CdMnS2 (cadmium manganese sulfide) (Cm), +2.4% uniaxial strain parallel to [100] by DFT-PBE (remark: doubtful) => m_h* (harmonic average over directions) 0.851 m_e
Cu2InGaO4 (copper indium gallium oxide) (P2/m), -2% uniaxial strain parallel to [100] by revPBE+D3(BJ) => strain energy E_s 2.530 meV atom⁻¹, uniaxial stress σ (positive in tension) -3.213 GPa
SnCd4S3Te2 (I4mm) by DFT-HSE06 => calculated E_g 0.00 eV
InGa3N4 (Amm2), -1.5% biaxial strain in the (010) plane by DFT-PBE => a 3.252 Å, b-axis lattice constant 6.683 Å, c 9.241 Å, crystallographic density D_x 6.284 g/cm3, average nearest-neighbor distance 1.978 Å, shortest N nearest-neighbour distance 1.935 Å
Ge4P2BrI (Cm), lattice fixed to that of Ge4As2BrI by DFT-PBEsol => average nearest-neighbor distance 2.628 Å, mean distance between the phosphorus site and the 6 closest atoms 2.712 Å
BaCaTi2O6 (barium calcium titanium oxide) (P4mm), (001) in-plane biaxial strain of +3%, no out-of-plane cell relaxation by rigid-ion Morse (force field) (remark: doubtful: it relaxed to a cell whose proportions differ from the given one's by over 8%) => strain energy E_s 23.57 meV atom⁻¹, mean biaxial stress (tension positive) 9.571 GPa
Ta2TiVC4 (C2/m), +1.2% uniaxial strain along [010] by DFT-PBEsol => atomic volume 10.3 A^3/atom
HfZr3O8 (hafnium zirconium oxide) (Pmm2), -2.4% uniaxial deformation along [010], cell otherwise fixed by DFT-PBEsol => m_e* 0.80 m_e
Ni2AsSb (P-6m2) by MACE-MPA-0 (machine-learned potential) => E_form -0.25 eV atom⁻¹
intermetallic FeCoNi (Pmm2) by EAM (force field) => atomic volume 11.2 A^3/atom
Ge2ZrSnO6 (R3m) by DFT-PBE => calculated E_g 2.15 eV
LiNbO3-type ZnSnO3 (R3c) by DFT-PBE => calculated lowest direct bandgap 1.311 eV; vs measured: band gap 3.4 eV
MgGeO2 (P4mm), at a pressure of 1.5 GPa by DFT-PBE => m_e* 0.77 m_e
In2GaAlO6 (indium gallium aluminum oxide) (Cm), (001) plane strained biaxially by +2% by DFT (LDA) => m_e* 0.23 m_e
VMo3N2 (vanadium molybdenum nitride) (C2/m) by DFT-PBE => atomic volume 11.9 A^3/atom
AlTaO4 (aluminum tantalum oxide) (Cmmm), (100) plane strained biaxially by -1% by HSE06@PBE => calculated lowest direct bandgap 3.677 eV
hcp Y, at a pressure of 4 GPa by DFT-PBE => basal-plane ρλ 13.12 10⁻¹⁶ Ω m², product of resistivity and electron mean free path along the c direction 5.805 10⁻¹⁶ Ω m²
Mg3Zn2O5 (magnesium zinc oxide) (R-3m) by DFT (LDA) => calculated E_g 2.07 eV
HfSi (Cmmm), on the lattice of TiSi by DFT-PBEsol (remark: doubtful) => mean density of states in a window of roughly ±0.2 eV centred on E_F 0.318 states/eV per atom
Nb2WMoS8 (niobium tungsten molybdenum sulfide) (P3m1), (0001) in-plane biaxial strain of +3%, no out-of-plane cell relaxation by DFT (LDA) (remark: doubtful) => mean density of states in a window of roughly ±0.4 eV centred on E_F 0.373 states/eV per atom
Ge2C3 (R3m), -0.75% biaxial strain in the (0001) plane by rev-vdW-DF2 => atomic volume 11.1 A^3/atom
Ir2B3C (Pmn2_1) by DFT-PBE => crystallographic density D_x 11.60 g/cm3, average nearest-neighbor distance 1.839 Å, a 2.800 Å, b-axis lattice constant 9.195 Å, c 4.769 Å, average Ir-site bond length (first coordination sphere) 2.346 Å
intermetallic NiCu4 (R-3m), +2.4% uniaxial strain parallel to [0001] by MEAM (force field) => atomic volume 11.8 A^3/atom
ZrSeTe, ultrathin sheet by DFT-PBE => work function φ 4.89 eV
Heusler AlFe2Mn (Fm-3m) by DFT-PBEsol (remark: not the ground state) => atomic volume 11.0 A^3/atom
Lu2CoRu5B4 (lutetium cobalt ruthenium boride) (Cmmm), (010) plane strained biaxially by -1% by DFT-PBEsol => a 5.381 Å, b-axis lattice constant 9.229 Å, c 5.892 Å, crystallographic density D_x 10.87 g/cm3, average nearest-neighbor distance 2.253 Å, shortest Co nearest-neighbour distance 2.087 Å
intermetallic Fe3Pt2Ni3 (P4mm) by DFT-PBE => net magnetic moment μ 1.41 μB per atom
NbFeCaSrO6 (F-43m), at a pressure of 20 GPa by revTPSS => mean density of states in a window of roughly ±0.2 eV centred on E_F 0.346 states/eV per atom, spin polarisation in the vicinity of the Fermi level -100 %, largest atomic spin magnetic moment 0.908 Bohr magnetons
Ca2HfSnO6 (calcium hafnium tin oxide) (Fm-3m) by DFT-r2SCAN => calculated lowest direct bandgap 4.553 eV
Bi2Te2S (R3m) by rev-vdW-DF2 => atomic volume 32.3 A^3/atom; vs measured: Bi2Te2S (R-3m): volume 32.48 Å³/atom (diffraction)
Ga2AlAs3 (gallium aluminum arsenide) (Imm2), +1.6% uniaxial deformation along [010], cell otherwise fixed by DFT-PBE => m_h* (harmonic average over directions) 0.096 m_e, strain energy E_s 2.164 meV atom⁻¹, uniaxial stress σ (positive in tension) 1.891 GPa
Ti3GeO8 (P2/m) by DFT-PBE => crystallographic density D_x 4.562 g/cm3, average nearest-neighbor distance 1.937 Å, a 4.611 Å, b-axis lattice constant 2.944 Å, c 9.230 Å, conventional unit-cell parameter β 90.22 degrees